Benchmark for Ba3Ta2S8 (P2/m)

Volume: calculated: r2SCAN+rVV10 25.08 Å³/atom | lab: 25.06 Å³/atom (diffraction)